Computed values

PET-OMAD-S (machine-learned potential) gives B2 RuZr an enthalpy of formation of -0.6 eV atom⁻¹. In the lab, RuZr (Pm-3m) shows a formation enthalpy of -137 kJ/mol (calorimetry).
DFT-PBE predicts that Ca3Hf3Al2C2 in P-4m2 has an enthalpy of formation of -0.2 eV atom⁻¹.
PET-OMat-S (machine-learned potential) gives MgCo6Ge6 in P6/mmm an enthalpy of formation of -0.2 eV atom⁻¹.
DFT-PBE gives Cd2AgSn2 in I41/amd an enthalpy of formation of 0.1 eV atom⁻¹.
PET-OMAD-S (machine-learned potential) predicts that Zr3CN2 in C2/m (C2/m order with 44% unlike pairs) has an enthalpy of formation of -1.7 eV atom⁻¹.
DFT-PBEsol gives Cd3SnS2Te2 in P4/mmm an enthalpy of formation of -0.3 eV atom⁻¹.
MACE-MPA-0 (machine-learned potential) gives Hg2Cd2O3Se in P4/mmm an enthalpy of formation of -0.5 eV atom⁻¹.
rSCAN predicts that NbWSe4 in P-3m1 (remark: doubtful: it includes the strain energy of another functional's geometry) has an enthalpy of formation of -0.8 eV atom⁻¹.